[r2SCAN+rVV10] SrPdF6 (space group R-3), neutral Pd vacancy, 32-atom cell: net spin magnetisation per cell = 4 μB, maximum atom-resolved spin moment = 0.655 μB
[MS0] InGa3P3As (space group R3m), (11-20) surface, 9.9 Å film (remark: doubtful: it includes the strain energy of another functional's geometry): surface formation energy = 0.65 J/m2
[mBEEF] La2Ti2O7, (110) film, about 12 Å thick (on the ordered crystal's own axes), with Se for the outermost O: calculated energy gap = 3.09 eV
[HSEsol] CaSb2F12 (space group C2), sheet, 1 layer: calculated energy gap = 7.42 eV
[MS-B86bl] WPt3 (space group Pmmn) (remark: doubtful: it includes the strain energy of another functional's geometry): E_form = -0.32 eV/atom
[PBEsol+U] wolframite-type FeVO4 (space group P2/c), (001) surface, 7.1 Å film (remark: not the ground state): conduction band minimum below the vacuum level = 5.07 eV
[DFT-HSE06] BiSbAs2 (space group Pm), neutral bismuth antisite on the antimony site, supercell of 32 atoms: average DOS within approximately ±0.4 eV of the Fermi level = 0.100 states/eV per atom
[OFR2] TiSn3S5Se3 (space group P1), neutral vacant selenium site (site 1 of 3), supercell of 24 atoms: average DOS within approximately ±0.4 eV of the Fermi level = 0.128 states/eV per atom
[DFT-r2SCAN] NiAs-type AlP (space group P63/mmc): cell length a = 3.594 Å, length of lattice vector c = 5.697 Å
[r2SCAN+D3(BJ)-ATM] Mg3TaPd4 (space group P4/mmm), niobium atom occupying a tantalum lattice site, substitution level 1/4 (remark: doubtful: it includes the strain energy of another functional's geometry): energy of substitution = -0.07 eV
[DFT-PBEsol] Mg2CdSe3 (space group Cc): electron effective mass = 0.16 m_e
[DFT-PBEsol] TaW2 (space group C2/m), (001) face, 12.1 Å thick layer: work function Φ = 3.86 eV
[WC] SrN6 (space group Fddd), S substituting for N (3-fold site), 1 in 36: net spin magnetisation per cell = 1 μB, maximum atom-resolved spin moment = 0.145 μB
[DFT-HSE06] In3NP2 (space group I-4m2), iron atom occupying an indium lattice site (next to 2 N and 2 P), substitution level 1/15: energy of substitution = 0.40 eV
[HISS] Ca2AlF8, (100)-oriented film, thickness ≈ 13 Å, indices referred to the ordered cell, Ba substituted for the outermost Ca: calculated energy gap = 0.00 eV
[DFT (LDA)] Rh3Ga2Al2 (space group R-3m), (0001) face, 20.2 Å thick layer: work function Φ = 4.83 eV
[DFT-r2SCAN] MgHg2Zn5S8 (space group P3m1), neutral S vacancy (site 8 of 8), 48-atom cell: mean outward relaxation of the nearest neighbours around the defect = -0.055 Å, greatest distance moved by any host atom = 0.748 Å
[DFT-r2SCAN] TiNbAl2 (space group P4/mmm): average DOS within approximately ±0.4 eV of the Fermi level = 0.634 states/eV per atom
[r2SCAN+D3(BJ)] Cd4ZnS4Se (space group Imm2), (010) face, 6.1 Å thick layer: ionization potential (IP) = 5.83 eV
[DFT-PBEsol] Fe5Al8 (space group I-43m): average DOS within approximately ±0.4 eV of the Fermi level = 0.552 states/eV per atom, spin polarisation near the Fermi level = -50.21 %, maximum atom-resolved spin moment = 1.770 μB
[DFT-r2SCAN] LaYIn6 (space group P4/mmm), potassium atom occupying a lanthanum lattice site, substitution level 1/4: energy of substitution = 2.42 eV
[DFT-r2SCAN] CaLaAuSn (space group F-43m), neutral Au-on-Ca antisite, 32-atom cell: calculated energy gap between occupied and unoccupied states = 0.000 eV
[AM05] CsK2NaAu2As2 (space group Pm) (remark: doubtful: it includes the strain energy of another functional's geometry): E_form = -0.47 eV/atom
[DFT-PBEsol] LaMnSi (space group P4/nmm): cell length a = 3.979 Å, length of lattice vector c = 7.509 Å [expt.: a = 4.181 Å]
[DFT-PBEsol] Mn3Pt (space group Pm-3m), As substituting for Mn, 1 in 24 (remark: doubtful): cell length a = 3.663 Å, mean distance between the dopant and its 12 nearest neighbours = 2.635 Å, relative change in volume per atom = 6.001 %
[DFT-r2SCAN] La2Sc4Ge3O2 (space group I4/mmm), (101) face, 8.4 Å thick layer: conduction band minimum below the vacuum level = 2.64 eV
[mBEEF] HfS3 (space group P21/m), iridium atom occupying a hafnium lattice site, 25% Ir-doped: net spin magnetisation per cell = 1 μB, maximum atom-resolved spin moment = 0.416 μB
[DFT-PBEsol] Li2CoSnS4 (space group Pc), zinc atom occupying a lithium lattice site (site 2 of 2), substitution level 1/8: net spin magnetisation per cell = 11 μB, maximum atom-resolved spin moment = 2.038 μB
[DFT-r2SCAN] YCuIn5 (space group P4/mmm), neutral indium antisite on the copper site, pure-element reservoirs, 28-atom supercell: defect formation enthalpy ΔH_f = 1.01 eV
[DFT-PBEsol] InAl5As5Sb (space group Cm), neutral vacant aluminum site (site 4 of 5), supercell of 36 atoms (remark: doubtful): net spin magnetisation per cell = 0.154 μB, maximum atom-resolved spin moment = 0.027 μB
[DFT-HSE06] TaPt5 (space group Cmmm), (010) face, 11.8 Å thick layer: work function Φ = 4.86 eV
[HSE12] Fe3S4 (space group P63/m): net magnetization = 2.00 Bohr magnetons per atom [expt.: Fe3S4 (Fd-3m): net moment 0.534 μB/atom (at 5 K, from the saturation magnetisation, on a powder of microcrystals)]